Simulation summary

Calculations on MgCd2HgS4 (Pm) (+1.2% uniaxial strain along [001]) with MS-PBEl yield a ΔE vs. the undeformed cell of 0.502 meV per atom and a uniaxial stress σ (positive in tension) of 0.615 GPa.
Calculations on InAl2N3 (I-4m2, No. 119) with PBEsol yield a total (electronic + ionic) dielectric constant of 10.
With WC, we obtain for trigonal BaSi2 (P-3m1) (-2.4% uniaxial strain along [0001]) a computed band gap of 0.0 eV. As measured, unstrained BaSi2 (Pnma) has a band gap of 1.24 eV (diffuse reflectance).
With PBEsol, we obtain for AuZn5 (P-62m) (at 5 GPa) a volume per atom of 14 Å³/atom.